DFT results

CsCl-type MnZn, on the lattice of MnAl by v2-sregTM => magnetization M 1.60 μ_B/atom
Mg6AgGa2 (#189) by MS-B86bl => atomic volume 20.1 Å³/atom
molybdenum monocarbide (#63), at 12 GPa by PBEsol+DMFT => computed energy band gap 0.00 eV; vs experiment: MoC (phase not stated) at ambient pressure: band gap = 0 eV (a metal, no gap)
ordered In0.8Al0.2P0.6Sb0.4 (#44), at 2 GPa by HSE06 => computed energy band gap 0.87 eV
Au2Pd2In (#12) by SevenNet-l3i5 (machine-learned potential) => atomic volume 17.6 Å³/atom
CrPbS2 (#166) by PBEsol => density of electronic states g(E) within roughly 0.2 eV on either side of the Fermi level 0.544 states/eV per atom, average electron speed at the Fermi level 3.662 10⁵ m/s, degree of spin polarisation around E_F 80.30 %, Voigt–Reuss–Hill shear modulus 17.22 GPa, Young's modulus (Voigt–Reuss–Hill average) 47.69 GPa, elastic modulus C11 105.0 GPa
21R-silicon carbide (#160), +2.4% uniaxial strain along [1-100] by PBEsol => computed energy band gap 1.56 eV; vs experiment: unstrained SiC (21R, R3m): band gap = 2.86 eV (4.2 K, indirect, exciton gap (exciton binding energy not added))
MgCdZnO3 (#156) by PET-MAD-S 1.6 (machine-learned potential) => softest optical mode frequency at q = 0 (negative if unstable) 52.43 cm⁻¹, mean κ_lat (T = 300 K) 18.26 W m-1 K-1, in-plane (⊥ c) lattice thermal conductivity at room temperature 22.52 W m-1 K-1, c-axis lattice thermal conductivity at room temperature 9.727 W m-1 K-1, average κ_L at room temperature (isotopically pure) 19.51 W m-1 K-1
Zr2VAl3 (R-3m) by PBEsol => compression modulus 127 GPa
Y6Sb3Te2Se (#12) by LDA (VWN) => computed energy band gap 0.00 eV
Al5C3N (#186), -2% biaxial strain in the (0001) plane by r2SCAN (remark: without LO-TO splitting) => top zone-centre optical mode 896 cm⁻¹; vs experiment: unstrained Al5C3N (P63mc): highest zone-centre phonon = 855 cm⁻¹ (powder, Raman backscattering)
ZnTeO4 (P2/c), +1.2% biaxial strain in the (010) plane by optB88-vdW => computed smallest valence-to-conduction band gap at the same k-point 1.237 eV
YAgGa (#194) by PET-OMAD-S (machine-learned potential) => formation energy from the elements -0.52 eV atom⁻¹
strontium orthosilicate (#139) by RPA@r²SCAN => formation energy from the elements -3.13 eV atom⁻¹; vs experiment: Sr2SiO4 (phase not stated): formation enthalpy = -2304.5 kJ/mol (298 K)
Mg2PtPd (P4/mmm) by PBEsol => formation energy from the elements -0.77 eV atom⁻¹
zinc-blende cadmium sulfide (#216), -1% uniaxial strain along [001] by r2SCAN => strain energy 0.245 meV atom⁻¹, uniaxial stress σ (positive in tension) -0.252 GPa
LaSb2O4I (#123) by AM05 => softest optical mode frequency at q = 0 (negative if unstable) 46.90 cm⁻¹
YRh2NiB (P4/mmm) by optB88-vdW => density of electronic states g(E) within roughly 0.2 eV on either side of the Fermi level 0.073 states/eV per atom
Sc2ZrN (#71) by r2SCAN => atomic volume 18.4 Å³/atom
Nb5W (#12) by r2SCAN => average nearest-neighbor distance around Nb (CN = 8) 2.845 Å
Cu3VS3Se (#160) by PBEsol => atomic volume 19.3 Å³/atom
rock-salt cadmium selenide, +2% biaxial strain in the (001) plane, other dimensions held by PBEsol => average nearest-neighbor distance 2.814 Å, smallest first-neighbour distance of cadmium 2.814 Å, longest center-to-vertex distance in the Cd coordination polyhedron 2.870 Å
Al3BAs3Sb (P3m1) by PBEsol (remark: doubtful: differences from other cells or methods may come from unequal k-meshes, smearings or other settings; without LO-TO splitting) => top zone-centre optical mode 536 cm⁻¹
HfPtNiZn (#216) by HSE06 => formation energy from the elements -0.72 eV atom⁻¹
Y4AgZn (#123) by PBEsol => density of electronic states g(E) within roughly 0.2 eV on either side of the Fermi level 1.418 states/eV per atom, Voigt–Reuss–Hill shear modulus 28.96 GPa, Young's modulus (Voigt–Reuss–Hill average) 73.90 GPa, elastic modulus C11 82.11 GPa, elastic modulus C12 41.85 GPa, elastic modulus C13 41.37 GPa
RbLiSeO4 (#216) by r2SCAN => average electron effective mass 0.64 mₑ
Cd2Zr2Zn (#139) by r²SCAN+rVV10 => computed energy band gap 0.00 eV
Ag2RbPS4 (I-42m) by PBEsol => directionally averaged hole effective mass (harmonic mean) 0.588 mₑ, Voigt–Reuss–Hill shear modulus 14.30 GPa, Young's modulus (Voigt–Reuss–Hill average) 38.83 GPa, elastic modulus C11 75.88 GPa, elastic modulus C12 57.55 GPa
scheelite-type scandium vanadate, +2% biaxial strain in the (110) plane by PBEsol => softest optical mode frequency at q = 0 (negative if unstable) 160.3 cm⁻¹, ⟨ε_∞⟩ 6.130, directionally averaged long-wavelength refractive index 2.476
W2Ru3Al3 (#187), on the lattice of W2Ru3Ir3 by r2SCAN => average nearest-neighbor distance 2.695 Å, ⟨d_NN⟩ (Al site, 12-fold coordination) 2.721 Å
Ti4VMo3C4 (R3m) by PET-MAD-S 1.6 (machine-learned potential) (remark: doubtful: the cell is unstable against strain in DFT) => compression modulus 197 GPa
CoIrGe2 (#31) by PBEsol => polycrystalline longitudinal elastic wave velocity v_l 4.605 km s⁻¹, shear sound speed (polycrystalline) 2.212 km s⁻¹, Debye temperature Θ_D from the average sound velocity 305.4 K